First-principles data

When GeSi8C3 in Cm, #8 (uniaxial strain ε = -1% along [001]) is calculated with rev-vdW-DF2, the volume per atom is 16.1 Å³/atom.
We ran LDA on cubic ZrN and found that its volume per atom is 11.7 Å³/atom. Experiment gives it a volume of 11.99 Å³/atom (diffraction).